r²SCAN+rVV10 gives InSb$_2$Se in P$\bar{1}$ a density of 5.53 g/cm³, an energy above competing phases of 71 meV/atom and a cohesive energy of 2.97 eV/atom.
r²SCAN gives Cu$_{27}$Se$_{16}$ in P2 a density of 6.79 g/cm³, an energy above competing phases of 32 meV/atom, a cohesive energy of 3.53 eV/atom and a states at Fermi level of 0.59 per eV per atom.
r²SCAN gives BaIn4O7 in Cmcm a net moment of 0.00 μB/atom.
r²SCAN+rVV10, against HSE06's band edges gives substitutional aluminum on the tin site in Zn$_3$SnPN$_5$ in P2$_1$ a Al's acceptor level above the valence-band top of 0.42 eV and a defect's deepest level, from the nearer band edge of 0.42 eV.
HSE06 gives Ac2MgHfTe6 in P21/c a calculated least direct gap of 1.17 eV.
HSE06 predicts that Cu$_4$In$_3$AlSe$_8$ in P1 has a calculated band gap of 1.11 eV. Experimentally, CuIn0.75Al0.25Se2 (alloy, I-42d) has a band gap of 1.2 eV (film, optical transmission).
r²SCAN gives the (010) surface of MgHfZr4N6 in C2/m a surface energy of 1.59 J/m2.
HSE06 gives Mg2SnO4 in P4122 a calculated least direct gap of 4.91 eV, a calculated band gap with spin-orbit coupling of 4.81 eV, a density of 4.77 g/cm³ and an energy above competing phases of -20 meV/atom. Measurements on Mg2SnO4 (Fd-3m) find a density of 4.74 g/cm³.
r²SCAN predicts that TiAlSn in P4/nmm (remark: the magnetic order is undecided) has a net moment of 0.05 μB/atom.
r²SCAN gives BaCuGa in C2/m a volume of 27.4 Å³/atom.
derived from HSE06, and from the study of self-trapping (r²SCAN, with the carrier's self-interaction removed), with any spin-orbit correction predicts that NaSiNS in Pca2$_1$ has a calculated band gap, with any spin-orbit shift, less the depth of the self-trapped hole's level of 3.55 eV.
r²SCAN gives Ni$_3$Al$_9$O$_{16}$ in P1 a shear modulus of 75 GPa and a Young's modulus of 201 GPa.